Hf<sub>2</sub>Zr<sub>2</sub>C<sub>3</sub>N [R-3m], ε<sub>biax</sub> = -1.2% in the (0001) plane
functional: PBE
density of states within about 0.2 eV of the Fermi level: 0.151 states/eV per atom
energy relative to the unstrained cell: 6.217 meV/atom
mean in-plane stress, positive in tension: -6.604 GPa

ZrWN<sub>2</sub> [P4/mmm], at a pressure of 4.5 GPa
functional: PBEsol
density of states within about 0.2 eV of the Fermi level: 0.493 states/eV per atom
mean Fermi velocity: 6.358 10⁵ m/s

VTe2, sheet
functional: PBEsol
largest spin moment on one atom: 1.220 μB

Cu<sub>2</sub>Se [Pn-3m]
functional: PET-OMAD-S (machine-learned potential)
volume: 22.6 Å³/atom
measured: Cu2Se (F-43m): volume 16.60 Å³/atom (diffraction)

orthorhombic NiGe, +1.6% uniaxial deformation along [100]
functional: PET-MAD-S 1.6 (machine-learned potential)
volume: 13.3 Å³/atom
measured: unstrained NiGe (Pnma): volume 13.40 Å³/atom (diffraction)

ScAlN<sub>2</sub> [P3m1]
functional: PET-OMAD-S (machine-learned potential)
lowest optical phonon at the zone centre (negative if imaginary): 199.4 cm⁻¹

LaIr<sub>2</sub> [Fd-3m], ε<sub>biax</sub> = -1.5% in the (001) plane
functional: PBE
density: 15.21 g/cm³
mean distance to the nearest neighbour: 2.852 Å
shortest distance from Ir to its first shell of neighbours: 2.694 Å
longest distance from Ir to its first shell of neighbours: 2.739 Å
strain normal to the (001) plane: 1.775 %

WMoN<sub>2</sub>Br<sub>2</sub> [P-6m2], at a pressure of 5 GPa
functional: PBE+D3(BJ)
volume: 13.9 Å³/atom

Y<sub>3</sub>Fe<sub>4</sub>Co<sub>9</sub>B<sub>2</sub> [P6/mmm]
functional: PBE
net magnetic moment: 1.00 μB/atom

AgCuTcCl6 [#146]
functional: rVV10
volume: 22.1 Å³/atom

Sc<sub>3</sub>InGaN<sub>5</sub> [I4mm], -1% uniaxial deformation along [001]
functional: PBEsol
energy relative to the unstrained cell: 1.059 meV/atom
uniaxial stress, positive in tension: -2.855 GPa

SrPbSn<sub>2</sub>O<sub>6</sub> [I4mm]
functional: PBE
formation energy: -1.77 eV/atom

WMo<sub>3</sub>N<sub>2</sub> [Imm2], ε<sub>biax</sub> = -1.6% in the (100) plane
functional: PET-OMat-S (machine-learned potential)
energy relative to the unstrained cell: 13.54 meV/atom
mean in-plane stress, positive in tension: -11.52 GPa

ScGa<sub>3</sub>C [Pm-3m]
functional: LDA
density: 5.698 g/cm³
mean distance to the nearest neighbour: 2.309 Å
lattice constant a: 4.265 Å
mean distance from the Ga site to its 2 nearest neighbours: 2.132 Å

CaMgPt<sub>6</sub>O<sub>8</sub> [Pm-3], ε<sub>biax</sub> = +3% in the (110) plane
functional: MACE-MPA-0 (machine-learned potential)
energy relative to the unstrained cell: 14.91 meV/atom
mean in-plane stress, positive in tension: 5.982 GPa

K2CoZnF6 [P4/mmm]
functional: PBE+U
volume: 14.0 Å³/atom